DFT results

Compound & Space group & Theory & Largest share of its atoms other than O and H that dissolve or leave as gas at pH 1 from −0.7 to 0.7 V [%] & Volume of the solids with oxygen that it turns into where it is least stable at pH 1 from −0.7 to 0.7 V, over its own & Largest driving force to decompose in water at pH 1 from −0.7 to 0.7 V [eV per atom] \\
\hline
RbAg$_3$Te$_2$ & C2/m & a Pourbaix diagram (r2SCAN+rVV10, with tabulated energies of ions and oxides) & 100 & 0.0 & 0.59 \\
PdZr$_2$O$_5$ & Cmmm & a Pourbaix diagram (r2SCAN, with tabulated energies of ions and oxides) & 0.0 & 0.5 & 0.56 \\